SrNiMnN2 (Pmmn) by r2SCAN meta-GGA -> atomic volume 15.6 A^3/atom
InVF3 (R-3, No. 148) by r²SCAN+U -> atomic volume 17.6 A^3/atom
RaBa3Ta2O9 (P-3m1) by r2SCAN meta-GGA -> atomic volume 17.4 A^3/atom
Cs2CuO2 (P42/mbc, No. 135) by r²SCAN+rVV10 -> atomic volume 22.6 A^3/atom; vs lab value: Cs2CuO2 (I4/mmm): volume = 23.03 Å³/atom (diffraction)